DFT results

When Cd₃Zn₂Se₂Te₃ [R3m, no. 160] is calculated with DFT (r2SCAN), the unit-cell edge length a is 4.389 Å, the cell length c is 53.87 Å, the crystallographic density D_x is 5.592 g/cm^3, the mean nearest-neighbour (NN) spacing is 2.630 Å, the shortest Zn nearest-neighbour distance is 2.452 Å and the longest Zn bond length in the first coordination shell is 2.672 Å.
We ran HSE06+D3 on β-lead monoxide (at 2 GPa) and found that its unit-cell edge length a is 5.777 Å, its b-axis length is 5.462 Å, its cell length c is 4.679 Å, its crystallographic density D_x is 10.04 g/cm^3, its mean nearest-neighbour (NN) spacing is 2.217 Å and its shortest Pb nearest-neighbour distance is 2.217 Å. As measured, PbO (Pbcm) has a = 5.893, b = 5.49, c = 4.753 Å (diffraction, on the paper's own axes). As measured, PbO (massicot, Pbcm) at ambient pressure has a density of 9.641 g/cm³ (300 K, X-ray cell volume).
When MgGaSiN₃ [Cc, no. 9] (+2% biaxial strain in the (001) plane) is calculated with hybrid DFT (HSE06), the unit-cell edge length a is 9.689 Å, the b-axis length is 5.601 Å, the cell length c is 4.918 Å, the crystallographic density D_x is 4.085 g/cm^3, the mean nearest-neighbour (NN) spacing is 1.839 Å and the shortest Si nearest-neighbour distance is 1.731 Å.
When Y2Si2O7 [P21/m] (+1% biaxial strain in the (001) plane) is calculated with DFT (r2SCAN), the unit-cell edge length a is 5.092 Å, the b-axis length is 8.154 Å, the cell length c is 7.289 Å, the crystallographic density D_x is 4.010 g/cm^3, the mean nearest-neighbour (NN) spacing is 1.727 Å and the shortest O nearest-neighbour distance is 1.610 Å. In the lab, Y2Si2O7 (P21/m) shows a = 5.036, b = 8.065, c = 7.327 Å (single crystal, single-crystal X-ray diffraction, on the paper's own axes). In the lab, unstrained Y2Si2O7 (phase not stated) shows a density of 4.06 g/cm³.
We ran DFT (r2SCAN) on Rh₄CuZnGa₂ [P4/mmm, no. 123] (P4/mmm order with 67% unlike pairs) and found that its unit-cell edge length a is 4.219 Å, its cell length c is 5.964 Å, its crystallographic density D_x is 10.63 g/cm^3 and its mean nearest-neighbour (NN) spacing is 2.582 Å.
When V2Sn3S6Se4 [P3m1] (+1% uniaxial strain along [11-20]) is calculated with r2SCAN+D3(BJ), the unit-cell edge length a is 3.589 Å, the cell length c is 29.70 Å, the crystallographic density D_x is 4.805 g/cm^3, the mean nearest-neighbour (NN) spacing is 2.487 Å, the shortest Se nearest-neighbour distance is 2.525 Å and the longest Se bond length in the first coordination shell is 2.684 Å.
When Pt₂ZnGe₂ [P3̄m1, no. 164] (at 2 GPa) is calculated with DFT (r2SCAN), the unit-cell edge length a is 4.306 Å, the cell length c is 5.155 Å, the crystallographic density D_x is 12.05 g/cm^3, the mean nearest-neighbour (NN) spacing is 2.536 Å, the shortest Pt nearest-neighbour distance is 2.503 Å and the longest Pt bond length in the first coordination shell is 2.665 Å.
When SrNiCuAu [Pm, no. 6] (-0.5% biaxial strain in the (100) plane) is calculated with DFT (r2SCAN), the unit-cell edge length a is 5.766 Å, the b-axis length is 4.257 Å, the cell length c is 7.194 Å, the crystallographic density D_x is 8.110 g/cm^3, the mean nearest-neighbour (NN) spacing is 2.579 Å and the shortest Au nearest-neighbour distance is 2.496 Å.
When Mg2InSbO6 [R3] is calculated with hybrid DFT (HSE06), the unit-cell edge length a is 5.242 Å, the cell length c is 14.10 Å, the crystallographic density D_x is 5.661 g/cm^3, the mean nearest-neighbour (NN) spacing is 2.012 Å, the shortest In nearest-neighbour distance is 2.101 Å and the longest In bond length in the first coordination shell is 2.262 Å. Experiment gives Mg2InSbO6 (rhombohedral Mg3TeO6 type, R-3) a density of 5.43 g/cm³ (X-ray density).
When YTaO₄ (yttrium tantalate) [P4̄m2, no. 115] (at 10 GPa) is calculated with DFT (r2SCAN), the unit-cell edge length a is 3.526 Å, the cell length c is 5.260 Å, the crystallographic density D_x is 8.476 g/cm^3, the mean nearest-neighbour (NN) spacing is 2.094 Å, the shortest O nearest-neighbour distance is 2.021 Å and the longest O bond length in the first coordination shell is 2.523 Å. Experimentally, YTaO4 (phase not stated) at ambient pressure has a density of 7.5 g/cm³ (Nb-activated phosphor).
When Sc₄BiS₃ [I4/mmm, no. 139] (-2% uniaxial strain along [110]) is calculated with DFT (r2SCAN), the unit-cell edge length a is 5.459 Å, the cell length c is 10.85 Å, the crystallographic density D_x is 4.983 g/cm^3, the mean nearest-neighbour (NN) spacing is 2.640 Å, the shortest Bi nearest-neighbour distance is 2.730 Å and the longest Bi bond length in the first coordination shell is 2.913 Å.
We ran DFT-PBEsol on CoPtPdNi₅ [P4/mmm, no. 123] (-1% uniaxial strain along [110]) and found that its unit-cell edge length a is 3.649 Å, its cell length c is 6.955 Å, its crystallographic density D_x is 11.72 g/cm^3, its mean nearest-neighbour (NN) spacing is 2.464 Å, its shortest Ni nearest-neighbour distance is 2.430 Å and its longest Ni bond length in the first coordination shell is 2.615 Å.
We ran DFT (r2SCAN) on Cd₃AsCl₃ [Pm, no. 6] and found that its unit-cell edge length a is 7.025 Å, its b-axis length is 4.486 Å, its cell length c is 7.030 Å, its crystallographic density D_x is 3.938 g/cm^3, its mean nearest-neighbour (NN) spacing is 2.551 Å and its lattice angle β of the conventional cell is 99.26 °.
We ran HSE06+D3 on CHI₃ [P6₃, no. 173] (at 8 GPa) and found that its unit-cell edge length a is 6.208 Å, its cell length c is 6.438 Å, its crystallographic density D_x is 6.086 g/cm^3, its mean nearest-neighbour (NN) spacing is 1.692 Å and its average first-shell bond length around the I site is 2.097 Å.
We ran DFT (r2SCAN) on Sr₂Cu₂O₅ [Pbam, no. 55] (-1.2% uniaxial strain along [100]) and found that its unit-cell edge length a is 5.412 Å, its b-axis length is 10.92 Å, its cell length c is 3.715 Å, its crystallographic density D_x is 5.782 g/cm^3, its mean nearest-neighbour (NN) spacing is 2.022 Å and its shortest Cu nearest-neighbour distance is 1.834 Å. When Sr2Cu2O5 (Pbam) is measured, a = 5.424, b = 10.837, c = 3.731 Å (powder X-ray diffraction, on the paper's own axes).
We ran DFT-PBEsol on Au₂InBi₂ [P2₁/m, no. 11] and found that its unit-cell edge length a is 5.809 Å, its b-axis length is 4.521 Å, its cell length c is 9.783 Å, its crystallographic density D_x is 11.98 g/cm^3, its mean nearest-neighbour (NN) spacing is 2.820 Å and its lattice angle β of the conventional cell is 90.58 °.